DFT results

We ran mBJ on Sr2HfSnO6 [I4/m] and found that its conduction-band effective mass is 0.53 mₑ.
We ran MACE-MPA-0 (machine-learned potential) on NbTaNa2O6 [P4/m] and found that its Hill shear modulus is 100.6 GPa, its Young's modulus E in the Hill approximation is 240.6 GPa, its elastic modulus C11 is 213.2 GPa, its elastic modulus C12 is 68.98 GPa, its elastic modulus C13 is 64.78 GPa and its elastic modulus C33 is 405.5 GPa.
When HgCuMgO3 [Pmm2] (at 12 GPa) is calculated with AM05, the average volume per atom is 10 Å^3/atom.
When B2 AlNi [Pm-3m] (+4.5% biaxial strain in the (111) plane, other dimensions held) is calculated with WC, the D(E) averaged from about 0.2 eV below to about 0.2 eV above E_F is 0.460 states/eV per atom and the average Fermi velocity is 6.885 10⁵ m/s.
In experiments on RbZnF3 (P63/mmc), the volume is 14.50 Å³/atom (diffraction). When cubic perovskite rubidium zinc fluoride is calculated with rSCAN, the average volume per atom is 14 Å^3/atom.
We ran DFT (PBE) on AlScIn2O6 [Cm] and found that its lattice constant a is 11.72 angstrom, its lattice constant b is 3.182 angstrom, its unit cell dimension c is 6.779 angstrom, its mass density is 5.409 g/cm³, its average nearest-neighbor distance is 1.998 angstrom and its conventional unit cell angle β is 105.1 degrees.
When MoNbSeTe3 [P3m1] is calculated with DFT-LDA, the D(E) averaged from about 0.2 eV below to about 0.2 eV above E_F is 0.626 states/eV per atom.
When B2NP [P-6m2] is calculated with PBE+D3(BJ), the lattice constant a is 2.915 angstrom, the unit cell dimension c is 7.116 angstrom, the mass density is 2.112 g/cm³, the average nearest-neighbor distance is 1.683 angstrom, the d_min(P–first shell) is 1.683 angstrom and the distance from phosphorus to the furthest atom in its first coordination sphere is 1.683 angstrom.
We ran MACE-MPA-0 (machine-learned potential) on BiSnNiAu [P3m1] and found that its minimum optical phonon frequency ω_min at the Γ point (imaginary modes negative) is 74.51 cm⁻¹.
When PbSrTi2O6 [Fm-3m] is calculated with DFT (PBEsol), the formation energy from the elements is -2.8 eV/atom.
We ran vdW-DF-cx on WMoN2 [P63/mmc] (remark: doubtful: it includes the strain energy of another functional's geometry) and found that its formation energy from the elements is -0.8 eV/atom.
When Al3GaP2Sb2 [P-4m2] is calculated with r²SCAN+D3(BJ), the transverse acoustic velocity v_T in polycrystalline form is 3.228 km s⁻¹ and the θ_D from the mean sound velocity is 369.7 K.
We ran PET-OMat-S (machine-learned potential) on Co3Fe4Mn [Pm] and found that its formation energy from the elements is 0.0 eV/atom.
We ran DFT (PBEsol) on ordered TiSi0.625Ge0.375 [P2/m] (+1.5% isotropic strain within the (001) plane) and found that its distance from titanium to the furthest atom in its first coordination sphere is 3.042 angstrom and its out-of-plane strain normal to (001) is -1.524 %.
When HgCdBr2I2 [P-4m2] is calculated with B3LYP, the calculated band-gap energy is 2.5 eV.
When Ti3SrBa2O9 [Cm] is calculated with SevenNet-l3i5 (machine-learned potential), the minimum optical phonon frequency ω_min at the Γ point (imaginary modes negative) is 81.37 cm⁻¹.